With MACE-MPA-0 (machine-learned potential), we obtain for the barium strontium titanium oxide Ba₂SrTi₃O₉ (space group Pmm2) (-1% uniaxial strain along [010]) (remark: without LO-TO splitting) a highest-frequency Γ mode without LO–TO splitting of 775 cm⁻¹.

In experiments on unstrained LiC (Immm), the highest zone-centre phonon is 1872 cm⁻¹ (powder, Raman at room temperature). With DFT-PBE, we obtain for LiC (space group Immm) (-1.5% biaxial strain in the (100) plane) (remark: without LO-TO splitting) a highest-frequency Γ mode without LO–TO splitting of 1895 cm⁻¹.

With PBEsol+D3(BJ), we obtain for indium(II) telluride (space group P6₃/mmc) (-3.6% biaxial strain in the (0001) plane, other dimensions held) (remark: without LO-TO splitting) a highest-frequency Γ mode without LO–TO splitting of 233 cm⁻¹.

With SevenNet-l3i5 (machine-learned potential), we obtain for Co₆GeSi₅ (space group Pmm2) (remark: without LO-TO splitting) a highest-frequency Γ mode without LO–TO splitting of 401 cm⁻¹.

Calculations on intermetallic TiWAl₂ (space group Pmmm) with DFT-PBEsol (remark: without LO-TO splitting) yield a highest-frequency Γ mode without LO–TO splitting of 361 cm⁻¹.

With MACE-MPA-0 (machine-learned potential), we obtain for the titanium tantalum oxide TiTaO₄ (space group I-4m2) (remark: without LO-TO splitting) a highest-frequency Γ mode without LO–TO splitting of 484 cm⁻¹.

Calculations on Hf₂CN (space group R-3m) with DFT-PBEsol (remark: without LO-TO splitting) yield a highest-frequency Γ mode without LO–TO splitting of 661 cm⁻¹.

Calculations on D022 Ga₃Ta (-1% biaxial strain in the (001) plane) with DFT-PBEsol (remark: without LO-TO splitting) yield a highest-frequency Γ mode without LO–TO splitting of 240 cm⁻¹.

Calculations on WSiC₂ (space group Cm) with PET-OMAD-S (machine-learned potential) (remark: without LO-TO splitting) yield a highest-frequency Γ mode without LO–TO splitting of 813 cm⁻¹.

With MACE-MPA-0 (machine-learned potential), we obtain for TlSbZr₂O₆ (space group Amm2) (remark: without LO-TO splitting) a highest-frequency Γ mode without LO–TO splitting of 689 cm⁻¹.

Calculations on Cd₃S₂Te (space group P3m1) with Stillinger-Weber (force field) (remark: without LO-TO splitting) yield a highest-frequency Γ mode without LO–TO splitting of 362 cm⁻¹.

With SevenNet-l3i5 (machine-learned potential), we obtain for the cesium mercury indium bromide Cs₂HgInBr₆ (space group P4/mmm) (remark: without LO-TO splitting) a highest-frequency Γ mode without LO–TO splitting of 172 cm⁻¹.

With PET-MAD-S 1.6 (machine-learned potential), we obtain for the barium beryllium sulfide BaBeS₄ (space group P2₁/c) (remark: without LO-TO splitting) a highest-frequency Γ mode without LO–TO splitting of 455 cm⁻¹.

With DFT-PBEsol, we obtain for Sc3In2N5 (space group I4/mmm) (-3% biaxial strain in the (001) plane) (remark: without LO-TO splitting) a highest-frequency Γ mode without LO–TO splitting of 587 cm⁻¹.

With MACE-MPA-0 (machine-learned potential), we obtain for the barium scandium bismuth oxide Ba₂ScBiO₆ (space group P4/mmm) (remark: without LO-TO splitting) a highest-frequency Γ mode without LO–TO splitting of 567 cm⁻¹.

With PET-OMAD-S (machine-learned potential), we obtain for the yttrium indium nitride YInN₂ (space group C2/m) (remark: without LO-TO splitting) a highest-frequency Γ mode without LO–TO splitting of 591 cm⁻¹.

Calculations on ordered AlAs₀.₅Sb₀.₅ (space group R3m) with PBE+D3(BJ) (remark: without LO-TO splitting) yield a highest-frequency Γ mode without LO–TO splitting of 362 cm⁻¹.

With EAM (force field), we obtain for Mo2Al (space group Fm-3m) (remark: without LO-TO splitting) a highest-frequency Γ mode without LO–TO splitting of 281 cm⁻¹.

Calculations on an isolated sheet of elemental phosphorus (+1.6% biaxial strain in its plane) with vdW-DF-C09 (remark: without LO-TO splitting) yield a highest-frequency Γ mode without LO–TO splitting of 450 cm⁻¹.

Experiment gives AgCl (Fm-3m) a highest zone-centre phonon of 105 cm⁻¹ (290 K, far-infrared reflection). With DFT-PBE, we obtain for rock-salt silver monochloride (space group Fm-3m) (remark: without LO-TO splitting) a highest-frequency Γ mode without LO–TO splitting of 93 cm⁻¹.

With DFT-PBEsol, we obtain for KH₂PO₃S (space group Cm) (remark: without LO-TO splitting) a highest-frequency Γ mode without LO–TO splitting of 2271 cm⁻¹.

With DFT-PBE, we obtain for the cesium gold oxide CsAu₃O₂ (space group P-3m1) (-2.25% biaxial strain in the (10-10) plane, other dimensions held) (remark: without LO-TO splitting) a highest-frequency Γ mode without LO–TO splitting of 524 cm⁻¹.

In experiments on InN (F-43m), the highest zone-centre phonon is 457 cm⁻¹ (film, Raman scattering). With DFT-PBE, we obtain for indium mononitride (remark: without LO-TO splitting) a highest-frequency Γ mode without LO–TO splitting of 538 cm⁻¹.

Calculations on intermetallic Li₂AuGa (space group F-43m) with PET-OMAD-S (machine-learned potential) (remark: without LO-TO splitting) yield a highest-frequency Γ mode without LO–TO splitting of 399 cm⁻¹.

With MACE-MPA-0 (machine-learned potential), we obtain for the lanthanum manganese titanium oxide La₂MnTiO₆ (space group Fm-3m) (remark: without LO-TO splitting) a highest-frequency Γ mode without LO–TO splitting of 668 cm⁻¹.

Calculations on intermetallic WRe₂ (space group Fmmm) with PET-OMat-S (machine-learned potential) (remark: without LO-TO splitting) yield a highest-frequency Γ mode without LO–TO splitting of 186 cm⁻¹.

As measured, unstrained AlSb (F-43m) has a highest zone-centre phonon of 319 cm⁻¹ (infrared reststrahlen reflectivity). Calculations on aluminium antimonide (+3% biaxial strain in the (001) plane) with DFT-r2SCAN (remark: without LO-TO splitting) yield a highest-frequency Γ mode without LO–TO splitting of 305 cm⁻¹.

Calculations on the scandium bismuth aluminum oxide ScBi₂AlO₆ (space group R3) with SevenNet-0 (machine-learned potential) (remark: without LO-TO splitting) yield a highest-frequency Γ mode without LO–TO splitting of 670 cm⁻¹.

With MACE-MPA-0 (machine-learned potential), we obtain for ordered Sn₀.₅Si₀.₅C (space group P-4m2) (-3% biaxial strain in the (110) plane) (remark: without LO-TO splitting) a highest-frequency Γ mode without LO–TO splitting of 664 cm⁻¹.

Calculations on intermetallic TbZn₂Ga (space group Fm-3m) with MACE-MPA-0 (machine-learned potential) (remark: without LO-TO splitting) yield a highest-frequency Γ mode without LO–TO splitting of 148 cm⁻¹.

With DFT-PBE, we obtain for trimagnesium diphosphide (space group Pn-3m) (-0.75% biaxial strain in the (111) plane) (remark: without LO-TO splitting) a highest-frequency Γ mode without LO–TO splitting of 383 cm⁻¹.

Calculations on ordered Hf₀.₅Zr₀.₅Se₂ (space group I-4m2) (-1.5% uniaxial strain along [001]) with PET-OMat-S+D3(BJ) (machine-learned potential) (remark: without LO-TO splitting) yield a highest-frequency Γ mode without LO–TO splitting of 214 cm⁻¹.